InGa2P3 (Cmc2_1)
functional: DFT-PBEsol
volume: 21.7 Å³/atom

ScGaAl2P4 (P1)
functional: PET-OMat-S (machine-learned potential)
volume: 22.2 Å³/atom

In3AlGaN2As3 (Cm)
functional: DFT-PBE
volume: 20.8 Å³/atom

Hf4NbC3N2 (Imm2)
functional: DFT-r2SCAN
volume: 11.9 Å³/atom

MgZn2S3 (R3m)
functional: DFT-PBEsol
volume: 20.3 Å³/atom

Hf2ZrTi2N5 (I4/mmm)
functional: DFT-PBEsol
volume: 10.8 Å³/atom

GeSi2O6 (C2)
functional: rigid-ion Morse (force field)
volume: 13.7 Å³/atom

Ga3As2Sb (Imm2)
functional: SevenNet-0 (machine-learned potential)
volume: 25.6 Å³/atom

In2NAs (R3m)
functional: DFT-PBEsol
volume: 21.2 Å³/atom

HfPtS4 (C2/m)
functional: DFT (LDA)
volume: 19.4 Å³/atom

lithium fluoride
functional: DFT-PBEsol
volume: 8.0 Å³/atom
lab value: volume = 8.17 Å³/atom (diffraction)

alane (Fd-3m)
functional: DFT-PBEsol
volume: 11.4 Å³/atom
lab value: AlH3 (Pnnm): volume = 9.52 Å³/atom (293 K, diffraction)

W2MoSi6 (C222)
functional: DFT-PBEsol
volume: 13.3 Å³/atom

ReMoWO9 (P3m1)
functional: DFT (LDA)
volume: 13.4 Å³/atom

GaAlAs2 (Cm)
functional: PET-OMAD-S (machine-learned potential)
volume: 22.8 Å³/atom

4H-germanium (P6_3/mmc)
functional: DFT-PBEsol
volume: 22.8 Å³/atom
lab value: Ge (Fd-3m): volume = 22.64 Å³/atom (298 K, diffraction)

GeSi2N4 (P2_1/m)
functional: SevenNet-0 (machine-learned potential)
volume: 11.3 Å³/atom

Ga2TeSe (R3m)
functional: revPBE+D3(BJ)
volume: 26.4 Å³/atom

alpha-SnO (P4/nmm)
functional: PBE+D3(BJ)
volume: 17.4 Å³/atom
lab value: volume = 17.46 Å³/atom (diffraction)

TaWMo (Cmmm)
functional: SevenNet-0 (machine-learned potential)
volume: 16.7 Å³/atom

EuIn2Bi2 (P-3m1)
functional: PET-OMat-S (machine-learned potential)
volume: 34.6 Å³/atom

SnSi2 (P3m1)
functional: r²SCAN+rVV10
volume: 24.6 Å³/atom

rock-salt AlAs (Fm-3m)
functional: PET-OMAD-S (machine-learned potential)
volume: 18.0 Å³/atom
lab value: AlAs (F-43m): volume = 22.67 Å³/atom (diffraction)

In3AlAs4 (Cm)
functional: DFT-PBE
volume: 28.0 Å³/atom